Task: estimate the HSE06 result for Ag2MnSnS4 [I-42m].
Answer: average volume per atom 20.7 Å³/atom

Q: What does r2SCAN give for trigonal Sn2V6O [P-3m1]?
A: The average volume per atom is 14.0 Å³/atom.

Q: What does BLYP give for orthorhombic In3SbSe2 [Immm] (under 0.5 GPa)?
A: The average volume per atom is 29.1 Å³/atom.

Q: What does r2SCAN give for wurtz-stannite ZnCu2SiS4?
A: The average volume per atom is 17.9 Å³/atom.
In the lab, ZnCu2SiS4 (Pmn21) shows a volume of 18.26 Å³/atom (296 K, diffraction).

Q: What does PBEsol give for cubic Zn3PbTe4 [P-43m]?
A: The average volume per atom is 32.2 Å³/atom.

Q: What does vdW-DF3-opt2 give for Sr2SnSi2 [P2/m]?
A: The average volume per atom is 26.5 Å³/atom.

Task: estimate the PET-MAD-S 1.6 (machine-learned potential) result for trigonal AlBN2 [P3m1] ((0001) plane strained biaxially by +1%).
Answer: average volume per atom 8.3 Å³/atom

Task: estimate the PET-OMat-S (machine-learned potential) result for Ti3SnO8 [C222].
Answer: average volume per atom 12.4 Å³/atom

Q: What does r²SCAN+rVV10 give for rhombohedral Pb2SeBr2 [R-3m]?
A: The average volume per atom is 32.5 Å³/atom.

Q: What does r2SCAN give for monoclinic Bi2Ga2Fr2O [C2/m]?
A: The average volume per atom is 33.7 Å³/atom.

Q: What does optB88-vdW give for hexagonal WP [P63/mmc] (optimized from the NiAs prototype)?
A: The average volume per atom is 14.8 Å³/atom.
When WP (Pnma) is measured, the volume is 14.39 Å³/atom (diffraction).

Q: What does MACE-MPA-0 (machine-learned potential) give for cubic ordered Hf0.75Zr0.25 [Pm-3m]?
A: The average volume per atom is 22.5 Å³/atom.

Task: estimate the MS0 result for cubic ordered Mg0.5Zn0.5Y [Fm-3m].
Answer: average volume per atom 24.9 Å³/atom

Task: estimate the PBEsol result for orthorhombic NiGe [Pnma] (uniaxial strain ε = +1.5% along [010]).
Answer: average volume per atom 13.1 Å³/atom
As measured, unstrained NiGe (Pnma) has a volume of 13.40 Å³/atom (diffraction).

Q: What does PET-OMAD-S (machine-learned potential) give for tetragonal HgLiKSe2 [I-4m2]?
A: The average volume per atom is 25.0 Å³/atom.

Task: estimate the PET-OMat-S (machine-learned potential) result for CsKWO2F4 [Cm] (remark: doubtful: it relaxed to a cell whose proportions differ from the given one's by over 8%).
Answer: average volume per atom 20.4 Å³/atom